Computed values

| crystal | symmetry | method | remark | result | experiment |
|---|---|---|---|---|---|
| tetragonal Y2Mo2O7 | I4_1/a, #88 | r2SCAN+U | - | maximum on-site magnetic moment 1.15 Bohr magnetons; magnetisation μ0M 0.34 T; magnetic energy difference ΔE = E_other − EFM (lowest-energy other order) 9.6 meV per magnetic atom | - |
| tetragonal GeMoO4 | I4_1md, #109 | r2SCAN0 | - | maximum on-site magnetic moment 1.08 Bohr magnetons; magnetisation μ0M 0.38 T; magnetic energy difference ΔE = E_other − EFM (lowest-energy other order) 3 meV per magnetic atom | - |
| monoclinic Ca3V2O7 | P2_1, #4 | r2SCAN+U | the magnetic order is undecided | maximum on-site magnetic moment 0.80 Bohr magnetons; magnetisation μ0M 0.17 T; magnetic energy difference ΔE = E_other − EFM (lowest-energy other order) 0.2 meV per magnetic atom | - |
| cubic Tc2FeSi | Fm-3m, #225 | r²SCAN | - | maximum on-site magnetic moment 2.64 Bohr magnetons; magnetisation μ0M 0.00 T; spin polarization ratio at the Fermi energy (absolute value) 0.00 %; magnetic energy difference ΔE = E_other − EFM (lowest-energy other order) -17 meV per magnetic atom | - |
| hexagonal CrFeAs | P-62m, #189 | r²SCAN | - | maximum on-site magnetic moment 3.45 Bohr magnetons; magnetisation μ0M 0.31 T; spin polarization ratio at the Fermi energy (absolute value) 60 %; magnetic energy difference ΔE = E_other − EFM (lowest-energy other order) -109 meV per magnetic atom | ordered moment = 0.89 μB (single crystal, for Cr, 2.5 K, single-crystal neutron diffraction) |
| trigonal Sc3Ni2Ir | P-3m1, #164 | r²SCAN | - | maximum on-site magnetic moment 0.37 Bohr magnetons; magnetisation μ0M 0.02 T; spin polarization ratio at the Fermi energy (absolute value) 7 % | - |
| orthorhombic ordered V5Ge1.5Si1.5 | Fmm2, #42 | r²SCAN | - | maximum on-site magnetic moment 0.74 Bohr magnetons; magnetisation μ0M 0.00 T; spin polarization ratio at the Fermi energy (absolute value) 0.00 %; magnetic energy difference ΔE = E_other − EFM (lowest-energy other order) -4 meV per magnetic atom | - |
| Ti3Zn2Al2 | I4/mmm | r²SCAN | the magnetic order is undecided | maximum on-site magnetic moment 0.79 Bohr magnetons; magnetisation μ0M 0.00 T; spin polarization ratio at the Fermi energy (absolute value) 0.00 %; magnetic energy difference ΔE = E_other − EFM (lowest-energy other order) 0.0 meV per magnetic atom | - |